## AgCNS (#58), Hg_Ag defect, 1 in 8
DD-r2SCANH results
remark: doubtful
calculated max. energy gap near E_F: 1.830 eV
observed: AgCNS (C2/c): band gap = 3.4 eV (powder, nanostructure, diffuse reflectance)

## ordered Al₀.₆In₀.₄P₀.₄Sb₀.₆ (#44)
PET-OMat-S (machine-learned potential) results
formation energy from the elements: -0.23 eV per atom